According to PBE, Li replacing Ag in AgCu$_3$O$_2$ (R-3m) (1 in 4) (remark: doubtful) has an a-axis lattice constant of 5.854 angstrom and a lattice parameter c of 8.646 angstrom.

At the PBE+D3(BJ) level, I substituting for Te in InNbSe2Te2 (P2/m) (12.5% I) shows an a-axis lattice constant of 6.178 angstrom, a unit-cell edge length b of 3.773 angstrom, a lattice parameter c of 6.910 angstrom, an avg. dopant–NN distance (3 neighbors) of 3.049 angstrom and a relative change in volume per atom of 2.618 %.

According to r2SCAN+D3(BJ), As replacing S (site 1 of 2) in 3R-WS$_2$ (R3m) (1 in 24) has an a-axis lattice constant of 3.183 angstrom, a lattice parameter c of 18.35 angstrom, an avg. dopant–NN distance (3 neighbors) of 2.533 angstrom and a relative change in volume per atom of -0.374 %.

At the r²SCAN level, Se replacing N (next to 2 Nb and 4 Ti) in Ti$_5$NbC$_3$N$_3$ (Cm) (16.7% Se) shows an a-axis lattice constant of 10.35 angstrom, a unit-cell edge length b of 3.117 angstrom, a lattice parameter c of 8.793 angstrom, an avg. dopant–NN distance (6 neighbors) of 2.448 angstrom and a relative change in volume per atom of 6.463 %.

At the PBE level, Rb replacing Ba in BaCaAl$_8$ (Cmmm) (1 in 4) shows an a-axis lattice constant of 6.292 angstrom, a unit-cell edge length b of 11.36 angstrom, a lattice parameter c of 6.291 angstrom, an avg. dopant–NN distance (16 neighbors) of 3.512 angstrom and a relative change in volume per atom of -0.020 %.

At the PBE level, Pb$_2$SeTe (R-3m) shows an a-axis lattice constant of 4.519 angstrom, a lattice parameter c of 22.14 angstrom, a mass per unit volume of 7.900 g/cm3, an avg. NN distance r$_{NN}$ of 3.163 angstrom and a shortest nearest-neighbor distance of 3.129 angstrom.

At the PBEsol level, Al$_3$InN$_4$ (Pm-3m) shows an a-axis lattice constant of 4.251 angstrom.

According to PBE, Y$_2$Sc$_2$AlN$_5$ (Cm) has an a-axis lattice constant of 10.76 angstrom, a unit-cell edge length b of 3.236 angstrom and a lattice parameter c of 8.044 angstrom.

At the PBE level, Pb substituting for Ga (next to 1 As and 3 Sb) in Ga5PAs2Sb2 (Imm2) (20% Pb) shows an a-axis lattice constant of 4.203 angstrom, a unit-cell edge length b of 22.09 angstrom, a lattice parameter c of 5.915 angstrom, an avg. dopant–NN distance (4 neighbors) of 2.934 angstrom and a relative change in volume per atom of 7.813 %.

At the PBE+D3(BJ) level, Sb$_4$SeTe$_5$ (P-1) shows an a-axis lattice constant of 4.220 angstrom, a unit-cell edge length b of 7.285 angstrom, a lattice parameter c of 10.24 angstrom, a mass per unit volume of 6.538 g/cm3, an avg. NN distance r$_{NN}$ of 2.995 angstrom and an average distance between Se and its 6 nearest neighbours of 3.030 angstrom.

At the PBE level, cotunnite-type CaH2 (Pnma) shows an a-axis lattice constant of 5.902 angstrom, a unit-cell edge length b of 3.571 angstrom and a lattice parameter c of 6.766 angstrom. Experiment gives it a = 5.925, b = 3.581, c = 6.776 Å (diffraction, on the paper's own axes).

According to PBEsol, Cd6S5Se (Cm) has an a-axis lattice constant of 15.34 angstrom, a unit-cell edge length b of 4.159 angstrom, a lattice parameter c of 9.887 angstrom, a mass per unit volume of 4.986 g/cm3, an avg. NN distance r$_{NN}$ of 2.532 angstrom and a conventional unit cell angle β of 105.2 °.